Computed values

Q: What does PBEsol give for AuAlS2 in P63/mmc?
A: The directionally averaged hole effective mass (harmonic mean) is 0.608 m0, the Hill shear modulus is 31.32 GPa, the modulus of elasticity (Hill average) is 83.81 GPa, the C11 is 112.9 GPa and the C12 is 39.63 GPa.

Q: What does SevenNet-0 (machine-learned potential) give for Rb2CdF2Br2 in I4/mmm?
A: The lowest optical-branch frequency at the BZ center (negative for an imaginary mode) is 37.95 cm-1.

Q: What does HSE06 give for Rb2MgSiO4 in I-42m?
A: The atomic volume is 16.1 Å^3/atom.

Task: estimate the GLLB-SC result for Mg5ZnTeS2Se3 in P1.
Answer: electron effective mass 0.25 m0

Task: estimate the OFR2 result for Sn5Ge2Si3 in Imm2.
Answer: average DOS within approximately ±0.2 eV of the Fermi level 0.092 states/eV per atom

Q: What does PBEsol give for InGa2PSb2 in P3m1?
A: The atomic volume is 27.5 Å^3/atom.

Task: estimate the HSE06 result for Ba3FeBi2O9 in P-3m1.
Answer: calculated bandgap energy 0.00 eV

Task: estimate the MEAM (force field) result for B19 VPt (+4.5% strain along [001], no Poisson relaxation) (remark: without LO-TO splitting).
Answer: highest Γ-point phonon frequency 277 cm-1

Task: estimate the r2SCAN result for α-PbO2-type tin dioxide (biaxial ε∥ = +1.6%, (001) plane).
Answer: static dielectric constant ε0 12.0
As measured, unstrained SnO2 (cassiterite, P42/mnm) has a static permittivity of 13 (natural mineral grains).

Task: estimate the LDA result for ordered CuS0.5Te0.5 in R3m.
Answer: average DOS within approximately ±0.2 eV of the Fermi level 0.742 states/eV per atom and average Fermi velocity 4.905 10⁵ m/s

Q: What does PBEsol give for ordered InSb0.75P0.25 in Cm (+2% strain along [001], no Poisson relaxation)?
A: The energy relative to the unstrained structure is 2.933 meV atom⁻¹ and the uniaxial stress (tension positive) is 1.471 GPa.

Q: What does r2SCAN give for CuAg2VTe4 in P-42m?
A: The incompressibility is 24 GPa.

Task: estimate the optB88-vdW result for ZnTi in P-6m2.
Answer: atomic volume 16.2 Å^3/atom

Task: estimate the PET-OMAD-S (machine-learned potential) result for AgCuAl2S4 in I-4.
Answer: C44 30.70 GPa, Poisson's ratio νH in the Hill approximation 0.361, polycrystalline longitudinal elastic wave velocity vl 5.443 km/s, shear sound speed (polycrystalline) 2.539 km/s and elastic-constant Debye temperature TD 317.3 K

Q: What does r2SCAN give for TiGaAl in P4/nmm (remark: doubtful)?
A: The in-plane Drude plasma frequency is 3.255 eV.

Q: What does PET-OMat-S (machine-learned potential) give for HfZrSiP in R3m?
A: The atomic volume is 19.0 Å^3/atom.

Q: What does BEEF-vdW give for SrMg3S4 in Cmmm?
A: The directionally averaged hole effective mass (harmonic mean) is 0.573 m0, the Hill shear modulus is 40.55 GPa, the modulus of elasticity (Hill average) is 100.6 GPa, the Poisson's ratio νH in the Hill approximation is 0.240 and the polycrystalline longitudinal elastic wave velocity vl is 6.365 km/s.

Q: What does BLYP give for ordered Mg0.75Zn0.25Se in R-3m?
A: The calculated minimum direct band gap is 1.094 eV.

Q: What does PBEsol give for BaHfP2O8 in P-3m1?
A: The formation energy per atom is -2.92 eV/atom.

Q: What does PBEsol give for rhombohedral ScCuO2 (uniaxially strained by -1.2% along [0001])?
A: The atomic volume is 12.6 Å^3/atom.
When unstrained ScCuO2 (R-3m) is measured, the volume is 12.75 Å³/atom (diffraction).

Task: estimate the HSE06 result for NbMo2C in Cmcm.
Answer: atomic volume 13.1 Å^3/atom

Q: What does optB88-vdW give for Y2Mn4SnSi3 in Amm2?
A: The net spin moment is 0.72 μB per atom.

Q: What does PBEsol give for MoRuIrO6 in P3m1?
A: The lowest optical-branch frequency at the BZ center (negative for an imaginary mode) is 148.0 cm-1.

Q: What does MACE-MPA-0+D3(BJ) (machine-learned potential) give for La2HfZrN2O4 in C2?
A: The atomic volume is 14.0 Å^3/atom.